DFT results

cubic CsO4Cl, +0.5% uniaxial deformation along [110]
functional: PBE
remark: without LO-TO splitting
maximum zone-center phonon frequency (no LO-TO splitting): 1014 1/cm

TiSiC2 (space group P3m1), +3% biaxial strain in the (0001) plane, other dimensions held
functional: PBEsol
remark: doubtful
m_e*: 0.84 mₑ

GaAl6As6Bi (space group R3m)
functional: PBE
ΔE_f: -0.4 eV atom⁻¹

tetragonal perovskite SrHfO3, +0.75% uniaxial deformation along [100]
functional: PBE
remark: without LO-TO splitting
maximum zone-center phonon frequency (no LO-TO splitting): 801 1/cm

Mn2PtPdNi4 (space group Pmmm)
functional: PBEsol
cell volume per atom: 12 Å³/atom

Ga2BP2Sb (space group P3m1)
functional: PET-OMAD-S (machine-learned potential)
cell volume per atom: 19 Å³/atom

ordered MoS1.75Se0.25 (space group Cm), +1.5% uniaxial deformation along [010]
functional: HSE06@PBE
computed smallest direct gap: 1.872 eV

LiPb2LaTi4O12 (space group I4/mmm)
functional: SevenNet-l3i5 (machine-learned potential)
remark: without LO-TO splitting
maximum zone-center phonon frequency (no LO-TO splitting): 817 1/cm

Pb3F5I (space group Cmc2_1), +1.2% [010]/[100] shear strain
functional: HSE06@PBE
computed energy band gap: 3.9 eV

ordered In0.25Ga0.75N (space group P3m1), -1.6% uniaxial deformation along [0001]
functional: MACE-MPA-0 (machine-learned potential)
cell volume per atom: 13 Å³/atom

KSnAs (space group P63mc)
functional: PET-OMAD-S+D3(BJ) (machine-learned potential)
bulk modulus B_0: 32 GPa

InB2N3 (space group Cmc2_1), (100) in-plane biaxial strain of -0.75%
functional: PBEsol
remark: without LO-TO splitting
maximum zone-center phonon frequency (no LO-TO splitting): 1050 1/cm

ordered Hf0.5Zr0.25Ti0.25O2 (space group Amm2)
functional: PBEsol
ΔE_f: -3.4 eV atom⁻¹

KAuS5 (space group Ibam)
functional: HSE06@PBE
computed smallest direct gap: 2.703 eV

ZrVSi2 (space group Pmc2_1)
functional: PBE
remark: doubtful: it includes the strain energy of another functional's geometry
ΔE_f: -0.6 eV atom⁻¹

HfTi6N7 (space group I4/mmm)
functional: PBEsol
electronic density of states near the Fermi level (within about 0.4 eV): 0.403 states/eV per atom

TlInAsBr (space group Fmmm), +2% biaxial strain in the (100) plane, other dimensions held
functional: PBEsol
mean nearest-neighbor separation: 2.862 Å
distance from arsenic to the closest atom in its first coordination shell: 2.648 Å
distance from arsenic to the furthest atom in its first coordination sphere: 2.648 Å

SnPtS4 (space group C2/m), at a pressure of 3 GPa
functional: PBE+D3(BJ)
electronic density of states near the Fermi level (within about 0.4 eV): 0.282 states/eV per atom

orthorhombic SrCuO2, (001) in-plane biaxial strain of -0.5%
functional: PBE
remark: doubtful
out-of-plane strain ε_⊥ for the (001) orientation: 0.240 %

LiBiNF (space group P3m1)
functional: LDA
remark: doubtful: it includes the strain energy of another functional's geometry
ΔE_f: -1.1 eV atom⁻¹

NbMo7N8 (space group P3m1), -1% uniaxial strain along [0001]
functional: PBE
electronic density of states near the Fermi level (within about 0.4 eV): 0.435 states/eV per atom
elastic strain energy: 1.964 meV per atom
uniaxial normal stress (compression negative): -5.975 GPa

La2Mn3Ir3Ge4 (space group P2/m), (001) in-plane biaxial strain of +1.5%
functional: r²SCAN
electronic density of states near the Fermi level (within about 0.4 eV): 0.540 states/eV per atom
spin polarization around the Fermi energy: -11.06 %
maximum site-projected spin moment: 3.322 Bohr magnetons

ordered Zr0.5Ti0.5O2 (space group P2_1/m)
functional: GLLB-SC
remark: doubtful: the cell's symmetry or starting geometry may have kept it from a lower structure
m_e*: 1.72 mₑ

ordered CuS0.5Se0.5 (space group P4mm)
functional: LDA
min. optical phonon freq. at Γ (imag. as negative): 133.6 1/cm

TiCl4 (space group P2/c)
functional: r2SCAN+rVV10
remark: doubtful
m_e*: 4.03 mₑ

InAlO3 (space group C2/m), at a pressure of 4 GPa
functional: PBE
distance from aluminum to the furthest atom in its first coordination sphere: 1.805 Å
relative volume variation: -2.676 %

Mn2PtNi5 (space group P4/mmm)
functional: PBEsol
ΔE_f: -0.1 eV atom⁻¹

ordered In0.75Al0.25N (space group Pm), (100) in-plane biaxial strain of -1.5%
functional: PBEsol
directionally averaged hole effective mass (harmonic mean): 0.156 mₑ
elastic strain energy: 6.201 meV per atom
direction-averaged in-plane stress σ_ip (positive for tension): -4.530 GPa

B2 CoFe, at a pressure of 1.5 GPa
functional: r2SCAN+rVV10
cell volume per atom: 11 Å³/atom
experimental value: CoFe (Pm-3m) at ambient pressure: volume 11.66 Å³/atom (diffraction)

AuSb2GaTe5 (space group P-3m1), P-3m1 ordering, 33% unlike pairs
functional: LAK
remark: doubtful: it includes the strain energy of another functional's geometry
ΔE_f: 0.0 eV atom⁻¹

SrPd2As2 (space group I4/mmm), at 4 GPa
functional: PBE
min. optical phonon freq. at Γ (imag. as negative): 33.42 1/cm

LuSe (space group F-43m)
functional: BLYP
remark: doubtful: it includes the strain energy of another functional's geometry
ΔE_f: -1.3 eV atom⁻¹